{"compound": "Ga3P2As", "space_group": "I-4m2", "system": "(100) surface, 3.9 Å film", "method": "HSE06@PBE", "theoretical Eg (direct) [eV]": 2.491}
{"compound": "YPdGe", "space_group": "F-43m", "system": "(110) surface, 6.8 Å film", "method": "r2SCAN", "vacuum work function [eV]": 3.51}
{"compound": "Zn3WN4", "space_group": "Pmn2_1", "method": "LDA", "theoretical energy gap [eV]": 2.69, "measured": "band gap = 4.0 eV (powder, diffuse reflectance)"}
{"compound": "ordered Sn0.5Si0.5O2", "space_group": "Pmn2_1", "system": "(100)-oriented surface, t_film = 8.9 Å", "method": "PBE", "electron affinity χ [eV]": 6.02}